First-principles data

| formula | symmetry | method | shear modulus of elasticity [GPa] | E-modulus [GPa] | Poisson ratio | calculated density [g cm⁻³] | B [GPa] | universal elastic anisotropy (AU) | experimental value |
|---|---|---|---|---|---|---|---|---|---|
| NbRh5Ga4 | P4/mmm | r²SCAN | 95.7 | 251 | 0.31 | 10.6 | 220 | 0.05 | - |
| LaZn6Ga2 | P4/mmm | r²SCAN | 41.9 | 107 | 0.28 | 7.22 | 81.1 | 1.5 | - |
| ScMg7 | #139 | r²SCAN | 17.6 | 46.4 | 0.32 | 1.96 | 42.3 | 15 | - |
| ScZrP2 | #166 | r²SCAN | 77.8 | 192 | 0.24 | 4.43 | 121 | 0.68 | - |
| Ag2C2O5 | #1 | r²SCAN | 9.9 | 27.8 | 0.40 | 4.84 | 32.3 | 5.2 | - |
| SrY4Rh5 | #123 | r²SCAN | 32.6 | 88.0 | 0.35 | 7.73 | 98.3 | 0.02 | - |
| Y3Ni3Al | Cmcm | r²SCAN | 22.9 | 63.3 | 0.38 | 5.82 | 88.2 | 0.75 | - |
| Ni2AuGa2 | #127 | r²SCAN | 51.0 | 139 | 0.36 | 11.3 | 162 | 0.03 | - |
| Sr2CaGe2 | P4/mbm | r²SCAN | 26.1 | 63.5 | 0.22 | 3.94 | 37.5 | 0.68 | - |
| YAg2Al2 | P4/nmm | r²SCAN | 31.0 | 83.4 | 0.35 | 6.02 | 91.2 | 0.97 | - |
| chalcopyrite-type ZnGeP2 | - | r²SCAN | 55.4 | 136 | 0.23 | 4.17 | 84.4 | 0.47 | density 4.17 g/cm³ (chalcopyrite), bulk modulus 79 GPa (energy-dispersive x-ray diffraction in a diamond anvil cell) |
| ScNb2Si2 | P4/mbm | r²SCAN | 122 | 294 | 0.20 | 5.80 | 165 | 0.07 | - |
| Ag5Al2 | #12 | r²SCAN | 27.8 | 76.9 | 0.38 | 8.48 | 108 | 4.5 | - |
| orthorhombic EuScO3 | - | r²SCAN | 84.6 | 218 | 0.29 | 6.44 | 170 | 0.04 | - |
| C9H7N5 | #2 | r2SCAN+rVV10 | 5.1 | 13.5 | 0.33 | 1.49 | 12.7 | 3.5 | - |
| C11H8IN3O | #2 | r2SCAN+rVV10 | 5.0 | 13.3 | 0.34 | 2.10 | 12.7 | 8.8 | - |